Computed values

Experiment gives YVO4 (I41/amd) a thermal conductivity of 8.9 W/(m K) (in the basal plane, 295 K, quasi-one-dimensional flash method). Within r²SCAN, tetragonal yttrium vanadate (I4$_1$/amd, #141) (temperature: 300) is found to have a maximum directional lattice thermal conductivity at 300 K from the Boltzmann transport equation with r2SCAN of 10.97 W/(m·K), an average lattice thermal conductivity κ$_L$ at 300 K without isotope scattering (Boltzmann transport equation, r2SCAN) of 8.96 W/(m·K), a τ$_{4ph}$⁻¹/τ$_{tot}$⁻¹ for heat-carrying modes (r2SCAN-BTE, T = 300 K) of 9.1 %, a mean free path above which phonons carry half of the heat at 300 K (Boltzmann transport, r²SCAN) of 22.8 nm, a BTE-calculated LTC along the a axis at 300 K using r2SCAN of 7.94 W/(m·K) and a b-axis lattice thermal conductivity at 300 K from the Boltzmann transport equation with r2SCAN of 7.94 W/(m·K).
Within r²SCAN, hexagonal MnNi$_2$S$_3$ (P6$_3$/mmc, #194) is found to have a mass per unit volume of 4.98 g/cm³, a decomposition energy ΔE$_d$ (compound minus competing phases) of 12 meV per atom and an atomization energy per atom of 4.25 eV per atom.
Within HSE06 with spin-orbit coupling, orthorhombic PbCdK$_2$ (Cmcm, #63) is found to have a valence-band-edge valley splitting calculated with HSE06 of 0.000 meV.
Within r2SCAN+U, with HSE06's ε∞, monoclinic ferric niobate (P2/c, #13) is found to have a maximum phonon frequency ω$_{max}$ at Γ (with NAC) of 847 cm-1 and a zero-frequency birefringence of 1.24.
Within AMSET without the carriers' screening of phonons (r2SCAN's bands fitted to HSE06's, with spin-orbit coupling), tetragonal BaGe$_2$As$_2$ (P4$_2$mc, #105) (temperature: 300, bands: hse06, carriers: electrons, doping: 19) is found to have a Seebeck coefficient calculated with AMSET at 300 K and an electron concentration of 10¹⁹ cm⁻³ of -258 μV/K, a peak n-type thermoelectric power factor S²σ at 300 K from AMSET of 14.0 μW/(cm K²), a maximum n-type power factor along the best axis at 300 K (AMSET) of 17.3 μW/(cm K²), a ratio of the maximum n-type power factor along the best axis to the worst-axis power factor at the same carrier concentration (AMSET, 300 K) of 2.3 and a peak n-type ZT at 300 K with an assumed lattice thermal conductivity of 0.33.
monoclinic WAlO$_4$ (C2/m, #12) was studied in r2SCAN+U+rVV10, where its bulk modulus B equals 270 GPa.
trigonal AlMoSi (P3$_1$12, #151) was studied in PBEsol, where its shear modulus G equals 129 GPa and its E equals 316 GPa.
Within Boltzmann equation in PET-MAD, on a structure that the potential relaxed and DFT didn't, with Pt's mass set to 58.7, cubic yttrium platinum antimonide (F$\bar{4}$3m, #216) (temperature: 300, mass of: Pt, mass: 58.7) is found to have a direction-averaged lattice thermal conductivity κ$_{lat}$ at 300 K from the phonon BTE with a machine learning potential and one element's atomic mass altered of 7.18 W/(m·K), a lattice thermal conductivity along the most conductive direction at 300 K from the Boltzmann transport equation (machine-learned potential, atomic mass of one element changed) of 7.18 W/(m·K), a lattice thermal conductivity along the least conductive direction at 300 K (BTE, machine-learned potential, atomic mass of one element changed) of 7.18 W/(m·K), a ratio of κ$_{ph}$ along the most conductive direction to that along the least conductive at 300 K with one element assigned a different mass (Boltzmann transport, ML force field) of 1.00, a mean lattice thermal conductivity κ$_l$ at 300 K from Boltzmann transport using an ML potential, with all elements monoisotopic and one assigned a different mass of 7.21 W/(m·K) and a mean relative phonon linewidth at 300 K (BTE, machine-learning potential, one element's mass changed) of 1.35 %.
In the lab, ZnCN2 (I-42d) shows a volume of 13.16 Å³/atom (293 K, diffraction). Within r2SCAN+rVV10, rhombohedral zinc carbodiimide (R$\bar{3}$m, #166) is found to have a mean atomic volume of 10 Å^3/atom.
ScGaAs2 (Cmc21) was studied in r²SCAN, where its bulk modulus B equals 60 GPa.
Within r²SCAN, π-dysprosium orthoborate is found to have a mean atomic volume of 11 Å^3/atom.
Ni3PdO8 (R-3m) (temperature: 300) was studied in r²SCAN, where its maximum directional lattice thermal conductivity at 300 K from the Boltzmann transport equation with r2SCAN equals 94.30 W/(m·K), its average lattice thermal conductivity κ$_L$ at 300 K without isotope scattering (Boltzmann transport equation, r2SCAN) equals 94.43 W/(m·K), its τ$_{4ph}$⁻¹/τ$_{tot}$⁻¹ for heat-carrying modes (r2SCAN-BTE, T = 300 K) equals 2.0 %, its mean free path above which phonons carry half of the heat at 300 K (Boltzmann transport, r²SCAN) equals 193.8 nm, its BTE-calculated LTC along the a axis at 300 K using r2SCAN equals 78.96 W/(m·K) and its b-axis lattice thermal conductivity at 300 K from the Boltzmann transport equation with r2SCAN equals 78.96 W/(m·K).
Within r2SCAN+U, monoclinic ZnCuF$_4$ (C2/m, #12) is found to have a bulk modulus B of 111 GPa.
trigonal Be$_3$AuPd$_2$ (P$\bar{3}$m1, #164) was studied in r²SCAN, where its net magnetic moment μ equals 0.0 Bohr magnetons per atom.
Experimentally, Tm2O3 (Ia-3) has a volume of 14.43 Å³/atom (diffraction). Within r²SCAN, rhombohedral thulium sesquioxide (R$\bar{3}$c, #167) is found to have a mean atomic volume of 14 Å^3/atom.
orthorhombic BiLa$_2$O$_2$ (Ibam, #72) was studied in r²SCAN, where its mean atomic volume equals 24 Å^3/atom.
Within r2SCAN+rVV10, SnReO3 (R-3) (temperature: 300) is found to have a maximum directional lattice thermal conductivity at 300 K from the Boltzmann transport equation with r2SCAN of 13.83 W/(m·K), an average lattice thermal conductivity κ$_L$ at 300 K without isotope scattering (Boltzmann transport equation, r2SCAN) of 10.42 W/(m·K), a τ$_{4ph}$⁻¹/τ$_{tot}$⁻¹ for heat-carrying modes (r2SCAN-BTE, T = 300 K) of 3.0 %, a mean free path above which phonons carry half of the heat at 300 K (Boltzmann transport, r²SCAN) of 72.9 nm, a BTE-calculated LTC along the a axis at 300 K using r2SCAN of 13.83 W/(m·K) and a b-axis lattice thermal conductivity at 300 K from the Boltzmann transport equation with r2SCAN of 13.83 W/(m·K).
Within HSE06, monoclinic Ge$_5$P$_6$ (C2/m, #12) is found to have a mean atomic volume of 26 Å^3/atom.
In experiments on HgSe (zinc blende, F-43m), the electron mass is 0.03 m_e and the hole mass is 0.78 m_e. Within r2SCAN+rVV10, orthorhombic mercury(II) selenide (Pnma, #62) is found to have a smallest principal value of the conduction-band effective mass tensor of 0.17 m_e, an effective electron mass m$_n$* in the direction of largest mass of 0.93 m_e, an energy separation to the next conduction band at the CBM of 0.29 eV, a smallest vertical gap to the next band up among states near the conduction band edge of 0.00 eV, an energy separation between the CBM and the opposite-spin conduction band edge of 0.00 eV and a minimum eigenvalue of the hole effective-mass tensor of 0.33 m_e.
The (100) surface plane of cubic Nb$_7$N$_8$ (Fm$\bar{3}$m, #225) was studied in r²SCAN, where its surface formation energy equals 1.3 J/m^2.
monoclinic Bi$_2$Al$_4$InSb$_3$ (C2, #5) was studied in a photodiode's simulation (drift-diffusion, with HSE06's gap and carriers and r2SCAN's spectrum), where its photodiode cut-off frequency equals 59.88 GHz, its bandwidth-efficiency product equals 42.83 GHz, its saturation current density J$_{sat}$ equals 25382.4 A/cm² and its quantum efficiency at a wavelength of 940 nm equals 72 %.
orthorhombic TaPbS$_3$ (Pnma, #62) was studied in r²SCAN, where its formation energy per atom equals -0.9 eV per atom.
monoclinic K$_2$Hf$_3$O$_8$ (P2$_1$/m, #11) was studied in r2SCAN0, of the electrons alone, at long wavelengths, where its double refraction equals 0.103 and its RI equals 1.748.
hexagonal TlAu$_2$Na (P6$_3$/mmc, #194) was studied in r²SCAN, where its mean atomic volume equals 22 Å^3/atom.